{"compound": "BaCoO₂", "space_group": "P3₁21, trigonal", "method": "r²SCAN+U", "volume [Å³ per atom]": 16.8, "experimental value": "volume 16.62 Å³/atom (diffraction)"}
{"compound": "MgZnS₂", "space_group": "P-4m2, tetragonal", "method": "an optimally tuned hybrid (PBE-based, with a spin-orbit correction)", "theoretical excess of the least direct gap over the band gap, by the optimally tuned hybrid [eV]": 0.00}